Computed values

At the SOGGA level, the point defect Pt_Al× (site 1 of 5) in Pt3Cu2Al10 (C2/m) (45-atom host supercell, chemical potentials taken from the elemental phases) (remark: doubtful: it includes the strain energy of another functional's geometry) shows a defect formation enthalpy ΔH_f of 1.05 eV.
According to optB86b-vdW, Nb4AlC3 MAX phase has a density of electronic states g(E) within roughly 0.4 eV on either side of the Fermi level of 0.316 states/eV per atom.
At the BLYP level, the point defect V_Hf× (site 3 of 3) in Hf3ZrC2N2 (R3m) (periodic cell with 32 atoms) shows a density of electronic states g(E) within roughly 0.4 eV on either side of the Fermi level of 0.176 states/eV per atom.
At the PBEsol+D3(BJ) level, Sr3Al2SnO9 (P-3m1) (remark: doubtful: the average over energy may be far from the value at the Fermi level itself, and can even change the other way) shows a density of electronic states g(E) within roughly 0.4 eV on either side of the Fermi level of 0.577 states/eV per atom.
At the r²SCAN level, a neutral Ag vacancy (next to 3 Ag, 1 S and 2 Te) in Ag2TeS (Pc) (32-atom cell) shows a mean outward displacement of first-shell atoms from the defect site of -0.089 Å and a largest host-atom relaxation distance of 0.905 Å.
According to HSE, the point defect Cr_Zn× in Zn2CrAl3O8 (R-3m) (periodic cell with 28 atoms) (remark: doubtful) has a calculated largest energy gap near the Fermi level of 1.507 eV and a calculated HOMO-LUMO gap of 1.507 eV.
According to HSE, RhNi3(111) (Pm-3m) (6.2 Å thin film) (remark: doubtful: it includes the strain energy of another functional's geometry) has a surface energy γ of 1.18 J m-2.
According to r²SCAN, KCuFCl2(100) (I4/mcm) (10.5 Å thin film) has an avg. NN distance r_NN of 2.292 Å, a distance between the top and bottom atomic planes of the slab of 10.23 Å and a minimum interatomic distance of 1.940 Å.
At the r²SCAN level, the point defect S_i× in InCoTiS3 (P21/m) (36-atom host supercell, chemical potentials taken from the elemental phases) shows a defect formation enthalpy ΔH_f of 0.25 eV.
According to GGA-PBEsol, the (110) surface of Mn2FeGa (Fm-3m) (6.1 Å film) has a density of electronic states g(E) within roughly 0.2 eV on either side of the Fermi level of 1.118 states/eV per atom, a spin polarization near the Fermi level of 8.76 % and a highest spin magnetic moment among all atomic sites of 3.243 Bohr magnetons.
According to r²SCAN+D3(BJ), a sheet of Ta5Te2 (I4/mmm) (2 layers) has a density of electronic states g(E) within roughly 0.2 eV on either side of the Fermi level of 0.590 states/eV per atom.
According to MACE-MPA-0 (machine-learned potential), Mn3Cr3Fe5Si5 (R3m) has a polycrystalline shear wave velocity of 3.726 km s⁻¹ and a Debye temperature Θ_D from the average sound velocity of 552.7 K.
According to HSE, a neutral Ca vacancy in LiCa2RuO6 (P21/c) (40-atom cell, from the pure elements) (remark: doubtful: it includes the strain energy of another functional's geometry) has a defect formation enthalpy ΔH_f of 8.94 eV.
According to r²SCAN, LiNbFeSn(110) (F-43m) (4.3 Å thin film) has a workfunction of 3.50 eV.
At the HSEsol level, the point defect V_La× in La2ZrO5 (Cmcm) (periodic cell with 32 atoms) shows a calculated HOMO-LUMO gap of 2.494 eV, a net magnetic moment of the simulation cell (spin only) of 1 Bohr magnetons and a highest spin magnetic moment among all atomic sites of 0.692 Bohr magnetons.
According to GGA-PBEsol, the point defect V_Ge× (site 8 of 15) in Ge15Si (P1) (in the germanium-rich limit, using a cell of 32 atoms) (remark: doubtful) has a defect formation enthalpy ΔH_f of 2.07 eV.
At the HSE level, NbPt2S3Te3 (Cm) (remark: doubtful: it includes the strain energy of another functional's geometry) shows an E_form of -0.44 eV atom⁻¹.
At the DFT-LDA level, the point defect Ta_Mg in karrooite (magnesium dititanate) (on 1 of 6 sublattice sites) (remark: doubtful: it includes the strain energy of another functional's geometry) shows an energy of substitution of 1.57 eV.
According to DFT-LDA, Zr5Sn3P (P63/mcm) has a density of electronic states g(E) within roughly 0.4 eV on either side of the Fermi level of 0.534 states/eV per atom.
At the PET-OMAD-S (machine-learned potential) level, Ta3Nb2Mo (Cmmm) shows a bulk modulus K of 174 GPa.
At the GAM level, the point defect Zr_Ta in TaFe4Zn (F-43m) (on 1 of 4 sublattice sites) shows an energy of substitution of -0.40 eV.
At the HSE level, a neutral Ti vacancy (site 1 of 6) in Ti6Cr2C3N5 (P1) (32-atom cell) shows a density of electronic states g(E) within roughly 0.4 eV on either side of the Fermi level of 0.091 states/eV per atom, a spin polarization near the Fermi level of -37.72 %, a net magnetic moment of the simulation cell (spin only) of 10.85 Bohr magnetons and a highest spin magnetic moment among all atomic sites of 2.502 Bohr magnetons.
At the r²SCAN level, the point defect Ti_Sb× in Zr3Ti3GaSb2 (P-62m) (periodic cell with 27 atoms) shows a density of electronic states g(E) within roughly 0.4 eV on either side of the Fermi level of 0.738 states/eV per atom.
According to GGA-PBEsol, CoNiCuAl(110) (F-43m) (4.0 Å thin film) has a workfunction of 4.71 eV.
According to r²SCAN+rVV10, Sn2GeSSe5 (Cm) has a ΔE_mix vs. P31m Sn3SSe5 and P31m Ge3SSe5 of 12.31 meV atom⁻¹.
At the r²SCAN level, MgPb4S2Se3(11-20) (R3m) (8.3 Å thin film) (remark: doubtful: the cells may differ in a second way, such as a distortion that only some of them made, so their differences needn't come from the stated change) shows an E_vac − E_CBM of 3.12 eV.
According to rVV10, a two-dimensional (2D) nanosheet of Ga2S3 (digallium trisulfide) (Cmc21) (2-layer-thick film) has an E_vac − E_CBM of 5.29 eV.
According to r²SCAN, Ta6Zn7 (R-3m) has a V/N of 15.3 Å^3/atom.
According to r²SCAN+SOC, the point defect Cu_i× in In3GaP4 (I-42m) (32-atom host supercell, chemical potentials taken from the elemental phases) (remark: doubtful: it includes the strain energy of another functional's geometry) has a defect formation enthalpy ΔH_f of 2.00 eV.
According to vdW-DF, the point defect Cd_Sb in Sn2InSbTe5 (P21) (on 1 of 4 sublattice sites) (remark: doubtful: it includes the strain energy of another functional's geometry) has an energy of substitution of -0.02 eV.
At the HSE level, the (110) surface of KTlSe3 (Cmc21) (12.0 Å film) shows an avg. NN distance r_NN of 2.726 Å, a distance between the top and bottom atomic planes of the slab of 11.17 Å and a minimum interatomic distance of 2.349 Å.
According to HSE, the point defect Zn_Ge in wurtzite-derived magnesium germanium nitride (on 1 of 8 sublattice sites) has a calculated largest energy gap near the Fermi level of 2.582 eV, a calculated HOMO-LUMO gap of 1.052 eV, a net magnetic moment of the simulation cell (spin only) of 2 Bohr magnetons and a highest spin magnetic moment among all atomic sites of 0.505 Bohr magnetons. In experiments on MgGeN2 (Pna21), the band gap is 4.28 eV (film, optical transmittance).